Benchmark for MgB9N (R-3m)

Density. Calculations give 2.6 g/cm³ with r²SCAN and 2.62 g/cm³ with HSE. Measurements give 2.57 g/cm³ (trigonal, X-ray density from lattice parameters).

Volume. Calculations give 7.82 Å³/atom with HSE and 7.87 Å³/atom with r²SCAN. Experiment gives 7.96 Å³/atom (293 K, diffraction).